Computed values

NiCu2Al in F-43m
functional: PET-MAD-S 1.6 (machine-learned potential)
average volume per atom: 11.6 Å³ per atom

Ni4PtSi3 in R3, #146
functional: r2SCAN meta-GGA
average volume per atom: 11.8 Å³ per atom

ordered Sr0.5Ca0.5Al2Si2 in P2/m, #10, -3% (001) biaxial strain
functional: MACE-MPA-0 (machine-learned potential)
average volume per atom: 21.1 Å³ per atom

ordered Sn0.25Si0.25Ge0.5 in P-4m2, #115, uniaxial strain ε = -1% along [100]
functional: GFN1-xTB (tight binding)
average volume per atom: 25.2 Å³ per atom

B7N6P in I-4m2, +1.5% biaxial strain in the (001) plane
functional: PET-OMAD-S (machine-learned potential)
average volume per atom: 6.7 Å³ per atom

ordered In0.4Ga0.6Sb in R3m, #160
functional: PET-MAD-S 1.6 (machine-learned potential)
average volume per atom: 31.4 Å³ per atom

IrRh2Al3 in C2/m, #12, -2.4% (001) biaxial strain
functional: PET-OMat-S (machine-learned potential)
average volume per atom: 13.2 Å³ per atom

Sc4HfGeSi2O14 in Cm, #8
functional: r2SCAN meta-GGA
average volume per atom: 12.5 Å³ per atom

L10 AuAg in P4/mmm, #123, uniaxial strain ε = -1.5% along [100]
functional: PBE+D3(BJ)
average volume per atom: 16.9 Å³ per atom

InSb-I, +2% (111) biaxial strain
functional: PBE+D4
average volume per atom: 36.3 Å³ per atom
observed: unstrained InSb (F-43m): volume 34.12 Å³/atom (diffraction)

Cd2SSe in P3m1, +2.25% biaxial strain in the (0001) plane
functional: PBE+D3(BJ)
average volume per atom: 27.5 Å³ per atom

B1 InN, -2.25% (001) biaxial strain
functional: DFT (PBEsol)
average volume per atom: 12.2 Å³ per atom
observed: unstrained InN (P63mc): volume 15.39 Å³/atom (diffraction)

ordered In0.5Ga0.25Al0.25Sb in Pmm2, #25
functional: PET-MAD-S 1.6 (machine-learned potential)
average volume per atom: 32.0 Å³ per atom

CdFe2O4 in I41/amd, #141, -2% (001) biaxial strain
functional: MACE-MPA-0 (machine-learned potential)
average volume per atom: 12.2 Å³ per atom

MoRe3S4Te4 in R3m, +1.5% biaxial strain in the (0001) plane
functional: DFT (PBE)
average volume per atom: 22.5 Å³ per atom

ordered InP0.25As0.5Sb0.25 in Amm2, #38
functional: PBE+D3(BJ)
average volume per atom: 29.4 Å³ per atom